Mn₃Al (Fm3̄m) by DFT (PBE) (remark: not the ground state) => lattice constant a 5.712 Å, density 6.837 g/cm³, mean distance to the nearest neighbour 2.473 Å [measured: Mn3Al (Fm-3m): a = 5.79 Å (film, 50 nm, X-ray diffraction)]
MgCdSi (I-4m2) by SevenNet-0 (machine-learned potential) => volume 22.6 Å³ per atom
Ga₆AlSb₇ (R3m) by DFT (PBE) => formation energy -0.16 eV per atom
In₂GaAlN₄ (P3m1), -1% biaxial strain in the (0001) plane by MS2 => calculated band gap 0.46 eV
La₃Si₂N₃O₄ (Immm) by PET-OMAD-S (machine-learned potential) (remark: without LO-TO splitting) => highest zone-center phonon frequency 930 cm⁻¹
LuAlTa₂O₈ (P2) by MACE-MPA-0 (machine-learned potential) (remark: without LO-TO splitting) => highest zone-center phonon frequency 799 cm⁻¹
YAuOS (P3m1) by DFT (PBEsol) (remark: doubtful: the gap is so narrow that the bands may be crossed or inverted) => calculated smallest direct gap 1.074 eV
SrCaHf₂O₆ (I4̄2m) by DFT (PBEsol) => calculated smallest direct gap 4.227 eV
AlLa (Pm3̄m) by DFT (PBEsol) => density of states within about 0.2 eV of the Fermi level 0.451 states/eV per atom, mean Fermi velocity 4.079 10⁵ m/s, shear modulus (Hill average) 32.56 GPa, Young's modulus (Hill average) 81.51 GPa, elastic constant C11 75.03 GPa, elastic constant C12 44.52 GPa
zinc-blende SnGe by GFN1-xTB (tight binding) (remark: without LO-TO splitting) => highest zone-center phonon frequency 229 cm⁻¹
YCd₄PO₄ (P4/mmm), +2.4% biaxial strain in the (001) plane by DFT (PBE) (remark: doubtful: the k-mesh, or the interpolation on it, may be too coarse) => density of states at the Fermi level 0.012 states/eV per atom
GeSi₇ (Pm), on the lattice of SnSi7 by HSEsol => calculated band gap 0.91 eV
Hg₂Zn₂S₃Se (P3m1) by Stillinger-Weber (force field) => lowest optical phonon at the zone centre (negative if imaginary) 38.63 cm⁻¹
rhombohedral BiFeO3 (R3c) by DFT (PBEsol) => lattice constant a 5.544 Å, lattice constant c 13.65 Å, density 8.580 g/cm³, mean distance to the nearest neighbour 2.007 Å, shortest distance from Fe to its first shell of neighbours 1.934 Å, longest distance from Fe to its first shell of neighbours 2.111 Å [measured: a = 5.58, c = 13.9 Å (rhombohedral R3c perovskite, 298 K, hexagonal axes), density 8.39 g/cm³ (polycrystal, X-ray)]
MoSSe (P-3m1), at 2 GPa by DFT-LDA => volume 17.1 Å³ per atom
NbV₃C₂N₂ (Pmm2) by DFT (PBEsol) => volume 9.3 Å³ per atom